Computed values

compound	symmetry	system	method	remark	result	expt.
CdSn3O4	-	two-dimensional crystal, +2% uniaxial strain in its plane, at right angles to a shortest lattice vector, other dimensions held	DFT-PBEsol	doubtful	electron affinity χ 2.73 eV	-
Ni3Sn2Sb2	C2/m	+2% biaxial strain in the (100) plane	DFT-PBEsol	-	volume 18.1 Å^3/atom	-
InGaPAs	P-4m2	-	DFT-PBE	-	lattice parameter a 4.127 Å; c lattice constant 11.75 Å; ρ 4.822 g/cm3; average nearest-neighbour interatomic distance 2.502 Å; minimum first-shell distance around Ga 2.445 Å; maximum first-shell Ga–neighbour separation r_max 2.493 Å	-
Hg2SSe	P3m1	+2.4% biaxial strain in the (0001) plane, other dimensions held	DFT-r2SCAN	-	E_strain 10.95 meV per atom; mean in-plane normal stress in the tension-positive convention 2.585 GPa	-
tetragonal SiS2	I-42d	-	HSE06@PBE	-	calculated min. direct gap 4.423 eV	-
In4TeSeS2	-	two-dimensional crystal, +2% uniaxial strain in its plane, at right angles to a shortest lattice vector	DFT-r2SCAN	-	CBM effective mass 0.22 m0	-
Ca2CoAg	P4/mmm	-1% biaxial strain in the (001) plane	DFT-PBEsol	-	N(E) within ~0.2 eV of EF 0.965 states/eV per atom; ⟨vF⟩ 2.599 10⁵ m/s; spin polarization near the Fermi level -60.47 %; max. atomic spin moment ms 0.902 μB; E_strain 0.540 meV per atom; mean in-plane normal stress in the tension-positive convention -0.474 GPa	-
MnFeCoNi5	Pmm2	-	DFT-PBEsol	-	formation energy -0.06 eV atom⁻¹	-
CrTiCN	R3m	-	DFT-PBE	-	net magnetization 0.45 μB/atom	-
FeTeSe	Pmn2_1	+0.75% uniaxial strain along [010]	DFT-PBE	-	frequency of the lowest Γ-point optical mode (negative values denote imaginary frequencies) 121.2 cm-1	-
layered hexagonal AlN	-	started as P63/mmc	r²SCAN0	-	calculated band gap Eg 5.79 eV	AlN (2H, P63mc): band gap = 6.2 eV (300 K)
SmMn6Sn4Ge2	P6/mmm	-	DFT-PBE	-	volume 16.8 Å^3/atom	-
AlGa3O6	R3	+0.8% biaxial strain in the (10-10) plane	DFT-PBEsol	-	c lattice constant 13.45 Å; ρ 5.791 g/cm3; average nearest-neighbour interatomic distance 1.911 Å; minimum first-shell distance around O 1.883 Å; maximum first-shell O–neighbour separation r_max 2.117 Å; (10-10) out-of-plane strain -0.594 %	-
KLaTi2O6	Amm2	-1% uniaxial strain along [001]	DFT-PBE	-	volume 12.2 Å^3/atom	-
AgCuPdAl	F-43m	-	DFT-r2SCAN	-	volume 14.3 Å^3/atom	-
TaNb	R-3m	-	PET-OMAD-S (machine-learned potential)	-	frequency of the lowest Γ-point optical mode (negative values denote imaginary frequencies) -63.32 cm-1	-
1H-CaAlSi	P-6m2	-	DFT-PBE	-	frequency of the lowest Γ-point optical mode (negative values denote imaginary frequencies) 100.9 cm-1	-
ZrSiO4	P2/c	at 8 GPa	SCAN	-	calculated band gap Eg 3.91 eV	ZrSiO4 (body-centred tetragonal, I41/amd) at ambient pressure: band gap = 6.5 eV (approximate experimental value)
RuNbO4	Cmmm	+2% biaxial strain in the (001) plane	DFT-PBEsol	-	net magnetization 0.15 μB/atom	-
Hf2GeSiO8	I-4	-	WC	-	calculated min. direct gap 4.434 eV	-
ZnSe	P3m1	on the lattice of ZnS	DFT-r2SCAN	-	average nearest-neighbour interatomic distance 2.333 Å; mean bond length between the Se site and its 4 nearest neighbours 2.333 Å	-
MgZnO2	R-3m	-	vdW-DF-cx	-	energy relative to the R3m phase -93.26 meV per atom	-
WMo3S8	P-6m2	-	DFT (LDA)	-	volume 16.8 Å^3/atom	-
CrNiAs2Se6	C2	at 2 GPa	DFT-PBE	-	calculated band gap Eg 0.00 eV	-
AgCr3O2F6	P2_1/c	-	PBE+U	-	lattice parameter a 5.735 Å; unit cell dimension b 4.960 Å; c lattice constant 10.49 Å; conventional-cell β 98.40 °	-
TiVO4	P2_1/m	-4.5% biaxial strain in the (100) plane, other dimensions held	DFT-PBE	doubtful	hole eff. mass (directional harmonic avg.) 4.972 m0	-
Pb2HfRuO6	P4/mmm	-	DFT-PBE	doubtful	N(E) within ~0.2 eV of EF 0.317 states/eV per atom; spin polarization near the Fermi level -27.44 %; max. atomic spin moment ms 1.231 μB	-
4H-Si	P6_3/mmc	-	SevenNet-0 (machine-learned potential)	-	volume 20.4 Å^3/atom	Si (Fd-3m): volume = 20.02 Å³/atom (298 K, diffraction)
In2Ga2AlAs5	R3m	+2% uniaxial strain along [1-100], other dimensions held	PET-MAD-S 1.6 (machine-learned potential)	-	E_strain 3.289 meV per atom; σ (uniaxial, tension positive) 2.092 GPa	-
CuZn3O4	Cm	-	DFT-PBEsol	-	volume 11.7 Å^3/atom	-
MnNiGeSn	F-43m	-	DFT-PBE	-	net magnetization 1.05 μB/atom	-
Ga3P2As	Cc	-	GLLB-SC	doubtful	CBM effective mass 0.14 m0	-